Computed values

Calculations on RaSiO3 [C2/c] with r²SCAN yield a mean atomic volume of 18.3 Å³ per atom.
With r2SCAN+D4, we obtain for SiS [Cmc21] a mean atomic volume of 22.3 Å³ per atom.
With r²SCAN, we obtain for GaGeNbO6 [I-4] a mean atomic volume of 10.3 Å³ per atom.
With r2SCAN+rVV10, we obtain for TlSbTeO6 [Imma] a mean atomic volume of 14.5 Å³ per atom.
With r²SCAN, we obtain for Ca2YCu2Si2S [P63/mmc] a mean atomic volume of 20.4 Å³ per atom.
Experiment gives Rb4SnO4 (P-1) a volume of 22.45 Å³/atom (293 K, diffraction). With r²SCAN, we obtain for Rb4SnO4 [P-43n] a mean atomic volume of 21.8 Å³ per atom.
Calculations on Al3Ti4Ta2NbO20 [Pnc2] with r²SCAN yield a mean atomic volume of 10.2 Å³ per atom.
With PBEsol, we obtain for Ta9C5 [R-3m] a mean atomic volume of 13.2 Å³ per atom.
Calculations on MgAlB4 [Immm] with r²SCAN yield a mean atomic volume of 8.8 Å³ per atom.
Calculations on ScOs2B [Cmcm] with r²SCAN yield a mean atomic volume of 13.2 Å³ per atom.
Calculations on Bi2GeS4 [Pnma] with r²SCAN yield a mean atomic volume of 26.0 Å³ per atom.
Calculations on MnGe(BO3)2 [P312] with r2SCAN+U yield a mean atomic volume of 9.3 Å³ per atom.